DFT results

GGA-PBEsol gives CrLa<sub>2</sub>O<sub>6</sub> [C2/c] an atomic volume of 13.9 Å³ per atom. Experimentally, CrLa2O6 (C2/c) has a volume of 14.26 Å³/atom (diffraction).

PET-OMat-S (machine-learned potential) predicts that Pd2PtCu2 [Pm] has an atomic volume of 14.1 Å³ per atom.

GGA-PBEsol gives Cd2Mn3O8 [C2/m] (remark: not the ground state) an atomic volume of 11.1 Å³ per atom. In the lab, it shows a volume of 11.22 Å³/atom (diffraction).

HSE06+D3 gives ZrHfS<sub>2</sub>Se<sub>2</sub> [Cm] an atomic volume of 24.4 Å³ per atom.